Calculated properties

| Crystal | Space group | Case | Theory | Remark | Result | expt. |
|---|---|---|---|---|---|---|
| MnGaSi | I4/mmm | +2% biaxial strain in the (001) plane, other dimensions held | SevenNet-0 (machine-learned potential) | without LO-TO splitting | maximum zone-center phonon frequency (no LO-TO splitting) 314 1/cm | - |
| InAl$_{3}$P$_{4}$ | #156 | - | HISS | - | theoretical bandgap energy 2.46 eV | - |
| Nb2VRh | P4/mmm | +1.5% biaxial strain in the (001) plane | HSE06 hybrid DFT | without LO-TO splitting | maximum zone-center phonon frequency (no LO-TO splitting) 288 1/cm | - |
| CaAlIn$_{5}$ | #123 | - | DFT (PBEsol) | - | C$_{33}$ 59.51 GPa; C$_{44}$ 13.81 GPa; Poisson's ratio (Hill) 0.357; longitudinal wave speed c$_{L}$ in a polycrystal 3.246 km s⁻¹; polycrystalline transverse sound velocity 1.531 km s⁻¹; elastic Debye temperature θ$_{D}$ 175.7 K | - |
| InAl$_{4}$P$_{4}$Sb | #160 | under uniaxial strain of -3% in the [11$\bar{2}$0] direction | r2SCAN+D3(BJ)-ATM+SOC | doubtful: the gap is so narrow that the bands may be crossed or inverted | theoretical bandgap energy 0.09 eV | - |
| W$_{2}$Se$_{3}$Te | #156 | (0001) in-plane biaxial strain of +1.5% | optB88-vdW | without LO-TO splitting | maximum zone-center phonon frequency (no LO-TO splitting) 282 1/cm | - |
| Pd$_{5}$CdP | #123 | lattice fixed to that of Pd$_{5}$GaP | HSEsol | - | theoretical bandgap energy 0.00 eV | - |
| TaZrC$_{2}$ | #59 | - | DFT-LDA | - | electronic density of states near the Fermi level (within about 0.2 eV) 0.276 states/eV per atom | - |
| Cu$_{3}$In$_{3}$SeS$_{5}$ | #157 | - | HSE06 hybrid DFT | - | formation energy per atom -0.54 eV/atom | - |
| MgZnGeSiP$_{4}$ | #82 | - | PBEsol+U | - | m$_{e}$* 0.43 mₑ | - |
| K3ScCl6 | R-3 | +0.8% uniaxial strain along [0001] | MACE-MPA-0 (machine-learned potential) | - | energy difference ΔE with respect to the unstrained lattice 0.109 meV per atom; longitudinal stress in uniaxial tension (+) or compression (−) 0.137 GPa | - |
| ScAlO$_{3}$ | #31 | lattice fixed to that of GaAlO$_{3}$ | HSE06+BSE | - | exciton binding energy (lowest direct state) 1.223 eV; spectral position of the lowest-energy bright exciton 3.848 eV; 589 nm refractive index with excitonic contributions included 1.766 | - |
| Ca$_{2}$Au$_{2}$SeTeF$_{2}$ | #99 | - | DFT (PBEsol) | - | mean atomic volume 18.8 A^3/atom | - |
| Al$_{5}$As$_{2}$Sb$_{3}$ | #160 | - | MACE-MPA-0 (machine-learned potential) | - | incompressibility 58 GPa | - |
| stibnite-type Bi$_{2}$S$_{3}$ | - | under uniaxial strain of -2.4% in the [001] direction | rVV10 | - | mean atomic volume 25.8 A^3/atom | unstrained Bi2S3 (Pnma): volume 24.91 Å³/atom (diffraction) |
| Lu2HfO5 | C2/c | - | r2SCAN meta-GGA | - | frequency of the lowest Γ-point optical mode (negative values denote imaginary frequencies) 83.34 1/cm; mean electronic dielectric constant ε$_{∞}$ 3.982; mean long-wavelength refractive index 1.996 | - |
| Cs$_{2}$AuAlH$_{6}$ | #8 | - | HSE06 hybrid DFT | - | formation energy per atom -0.25 eV/atom | - |
| ZrAgZnIn | #99 | - | DFT (PBEsol) | - | C$_{13}$ 89.68 GPa; C$_{33}$ 134.9 GPa; C$_{44}$ 61.75 GPa; Poisson's ratio (Hill) 0.325; longitudinal wave speed c$_{L}$ in a polycrystal 4.309 km s⁻¹; polycrystalline transverse sound velocity 2.196 km s⁻¹ | - |
| CdN$_{6}$ | #5 | - | DD-r2SCANH | - | theoretical minimum vertical band gap 4.954 eV | - |
| AlP | P42/mnm | +3% uniaxial strain along [001], other dimensions held | GW (G₀W₀@r2SCAN) | - | theoretical minimum vertical band gap 2.536 eV | unstrained AlP (F-43m): smallest direct gap 3.6 eV (298 K) |
| MAX-phase Sc$_{2}$GaC | - | - | r2SCAN meta-GGA | - | formation energy per atom -0.67 eV/atom | - |
| CuMoO$_{4}$-III | - | (010) in-plane biaxial strain of -1.5% | DFT (PBEsol) | not the ground state; doubtful: two programs disagree under PBEsol | magnetic moment per atom 0.14 Bohr magnetons per atom | - |
| CaLaPdCu | #216 | - | MACE-MPA-0 (machine-learned potential) | - | formation energy per atom -0.44 eV/atom | - |
| Ga5Al2As4Sb3 | R3m | -1.5% biaxial strain in the (10-10) plane, other dimensions held | HISS | - | theoretical minimum vertical band gap 0.663 eV; energy difference ΔE with respect to the unstrained lattice 6.320 meV per atom; average in-plane stress (tensile positive) -2.785 GPa | - |